Computed values

14H-carborundum, [1-100] axis strained uniaxially by +1.6%; r2SCAN+D3(BJ); calculated electronic band gap 2.07 eV [experiment: unstrained SiC (6H, P63mc): band gap = 3.0 eV (indirect)]
In2GaAlS6 (R3), at 1 GPa; HSE06@PBE; calculated electronic band gap 1.66 eV
MnFe2Co (Imm2); GGA-PBE; a 2.816 Å; lattice constant b 4.029 Å; c lattice constant 8.038 Å; calculated density 8.214 g/cm^3; average distance from each atom to its closest neighbor 2.451 Å
tetragonal ordered Sc0.5In0.5N (P4/nmm, No. 129); WC; hole effective mass mh* harmonically averaged over directions 0.494 mₑ
tetragonal SrAl2SnO6 (I-42m, No. 121), at a pressure of 6 GPa; r²SCAN; hole effective mass mh* harmonically averaged over directions 1.246 mₑ
monoclinic ordered WSe0.5Te1.5 (Pm, No. 6), [010] axis strained uniaxially by -1.5%; r2SCAN+rVV10; density of states N(E) averaged over approximately EF ± 0.4 eV 0.220 states/eV per atom
tetragonal Al6P5As (P-4m2, No. 115), at a pressure of 4 GPa; GGA-PBEsol (remark: without LO-TO splitting); highest optical phonon frequency at Γ 493 cm^-1
LuGa3 (Pm-3m), +3% uniaxial strain along [111]; GGA-PBE; a 4.238 Å; calculated density 8.387 g/cm^3; average distance from each atom to its closest neighbor 2.960 Å; minimum distance from Ga to its nearest neighbors 2.960 Å; longest center-to-vertex distance in the Ga coordination polyhedron 3.033 Å; mean lateral strain ε_lat -0.684 % [experiment: unstrained LuGa3 (cubic AuCu3-type, Pm-3m): a = 4.19 Å (powder X-ray diffraction)]
tetragonal CuZnO2 (P-4m2, No. 115), (001) in-plane biaxial strain of +3%; GGA-PBE; mean atomic volume 12.0 A^3/atom
magnesioferrite (magnesium ferrite); PBE+U; a 8.537 Å [experiment: a = 8.37 Å (spinel)]
Y6Ni2Ga (Immm); GGA-PBE; maximum local spin moment 0.000 μ_B
PIrO3 (P4mm), at 5 GPa; r2SCAN+rVV10; density of states N(E) averaged over approximately EF ± 0.2 eV 0.467 states/eV per atom